Computed values

rock-salt AlAs in Fm-3m
functional: LDA
volume: 17.8 Å³ per atom
lab value: AlAs (F-43m): volume = 22.67 Å³/atom (diffraction)

trigonal SnAl₂CdO₆ in P3̄m1, No. 164, +1.5% biaxial strain in the (0001) plane
functional: LDA
volume: 11.0 Å³ per atom

cubic GaGe in F4̄3m, No. 216
functional: PET-OMAD-S (machine-learned potential)
volume: 23.0 Å³ per atom

InAl2F9 in P4/mmm
functional: PBE
volume: 14.4 Å³ per atom

tetragonal Ti₆HfN₇ in I4/mmm, No. 139
functional: PET-OMat-S (machine-learned potential)
volume: 10.0 Å³ per atom

trigonal NbHf₂O₆ in P3̄m1, No. 164, -2.4% uniaxial strain along [0001]
functional: MACE-MPA-0 (machine-learned potential)
volume: 10.7 Å³ per atom

orthorhombic MoNbN₂ in Pmm2, No. 25
functional: optB88-vdW
volume: 10.7 Å³ per atom

SnZnO2 in P4mm
functional: PBE+D3(BJ)
volume: 16.8 Å³ per atom

3R-niobium diselenide, -3% biaxial strain in the (0001) plane
functional: optB88-vdW
volume: 21.9 Å³ per atom
lab value: unstrained NbSe2 (R3m): volume = 21.62 Å³/atom (diffraction)

trigonal ordered W₀.₅Mo₀.₅Se₂ in P3̄m1, No. 164
functional: PBE+D3(BJ)
volume: 19.8 Å³ per atom

orthorhombic Ti₂CaBaO₆ in Amm2, No. 38, +2% biaxial strain in the (001) plane
functional: PBE
volume: 13.0 Å³ per atom

trigonal MnPdFe₂ in P3m1, No. 156
functional: PET-OMat-S (machine-learned potential)
remark: not the ground state
volume: 12.4 Å³ per atom